Simulation summary

## Li2AuAs [P6_3/mmc]
hybrid DFT (HSE06) results
E_form: -0.6 eV/atom

## NbTaB2 [Pmc2_1]
DFT (PBEsol) results
average volume per atom: 11 Å³/atom

## KAgF2 [P6_3/mmc]
evGW0@r²SCAN results
theoretical min. direct gap: 5.537 eV

## delafossite AgInO2 [R-3m], -2.4% uniaxial strain along [1-100]
optB86b-vdW results
average volume per atom: 15 Å³/atom
measured: unstrained AgInO2 (R-3m): volume = 14.63 Å³/atom (diffraction)

## InHgBi2As2 [Pm]
r²SCAN+SOC results
DOS within ~0.2 eV of EF: 0.443 states/eV per atom

## Cs3Au3P2 [R-3m], +0.75% uniaxial strain along [11-20]
DFT (r2SCAN) results
remark: without LO-TO splitting
top zone-centre optical mode: 308 cm^-1

## Mn2Fe4AlSn5 [Immm]
DFT (PBEsol) results
average volume per atom: 17 Å³/atom

## Ga7As6N [I-4m2]
PET-MAD-S 1.6+D3(BJ) (machine-learned potential) results
Hill-averaged shear modulus GH: 46.35 GPa
Young's modulus (Voigt–Reuss–Hill average): 115.7 GPa
elastic modulus C11: 146.2 GPa
elastic modulus C12: 30.24 GPa
elastic modulus C13: 55.23 GPa
elastic modulus C33: 115.9 GPa